Calculated properties

At the GGA-PBEsol level, Mg<sub>2</sub>Hg<sub>2</sub>ZnTe<sub>5</sub> [I-4m2] (+1% isotropic strain within the (001) plane) shows a hole effective mass (harmonic mean over directions) of 0.169 m_e, an energy relative to the unstrained structure of 0.773 meV/atom and a half-trace of the in-plane stress tensor (compression negative) of 0.396 GPa.

According to HSE06+D3, N [C2/m] (at 0.5 GPa) has a theoretical E<sub>g</sub>^dir of 9.600 eV. Measurements on N2 (Pa-3) find an optical gap of 8.5 eV (film, 6 K, VUV absorption).

According to HSE, Ba<sub>4</sub>AgAu<sub>2</sub>Bi [R3m] (R3m ordered phase, 25% dissimilar pairs) (remark: doubtful: it includes the strain energy of another functional's geometry) has an energy relative to the R-3m ordering of 0.472 meV/atom.

At the MACE-MPA-0 (machine-learned potential) level, TaNiGa [Cmcm] (-2% isotropic strain within the (010) plane) shows a cell volume per atom of 14.3 Å³ per atom.

At the HSE level, In<sub>6</sub>GaAsP<sub>2</sub>Sb<sub>4</sub> [Cm] shows a theoretical band gap of 0.22 eV.

According to HSE, Ga<sub>4</sub>Al<sub>3</sub>InAs<sub>6</sub>Sb<sub>2</sub> [Cm] (ε_[100] = -1.2%, uniaxial) has a theoretical E<sub>g</sub>^dir of 0.905 eV, a hole effective mass (harmonic mean over directions) of 0.170 m_e, an energy relative to the unstrained structure of 1.245 meV/atom and a uniaxial stress σ (positive in tension) of -1.265 GPa.

According to rVV10, C<sub>9</sub>H<sub>5</sub>N [P-1] (external pressure of 3 GPa) (remark: doubtful) has an electron band mass of 3.00 m_e.

At the r²SCAN level, Ru<sub>3</sub>Co<sub>2</sub>Ag<sub>5</sub> [R-3m] (remark: doubtful: it includes the strain energy of another functional's geometry) shows an E<sub>f</sub> of 0.75 eV per atom.

At the GGA-PBEsol level, Mo<sub>4</sub>CrMn<sub>3</sub> [P4/mmm] (+2% isotropic strain within the (001) plane) shows a DOS within ~0.2 eV of E<sub>F</sub> of 1.315 states/eV per atom, a DOS spin polarization near E<sub>F</sub> of 36.96 %, a largest single-site spin moment (m<sub>max</sub>) of 0.762 μ_B, an energy relative to the unstrained structure of 11.09 meV/atom and a half-trace of the in-plane stress tensor (compression negative) of 6.047 GPa.

According to HSE06+D3, Hf<sub>4</sub>SnS<sub>7</sub>Se<sub>3</sub> [P3m1] (ε_[11-20] = +1.6%, uniaxial) has a theoretical band gap of 1.27 eV.

According to TPSS, delafossite ScCuO<sub>2</sub> [R-3m] (+1.5% isotropic strain within the (0001) plane) has an energy relative to the unstrained structure of 3.516 meV/atom and a half-trace of the in-plane stress tensor (compression negative) of 3.204 GPa.

According to rVV10, CoOBr [Pmmn] has an E<sub>f</sub> of -0.89 eV per atom.

According to HSE, Sr<sub>3</sub>NbFe<sub>2</sub>S<sub>9</sub> [P-3m1] has a magnetic moment of 0.60 μB per atom.

At the HSE level, CaZn [Cmcm] shows a DOS within ~0.4 eV of E<sub>F</sub> of 0.578 states/eV per atom.

According to GGA-PBEsol, Pb2SiTeSe3 [P21/m] has an E<sub>f</sub> of -0.41 eV per atom.

At the HSE level, YAuZn<sub>2</sub>Ge [I4mm] (lattice fixed to that of CaAuZn<sub>2</sub>Ge) shows a DOS within ~0.2 eV of E<sub>F</sub> of 0.293 states/eV per atom.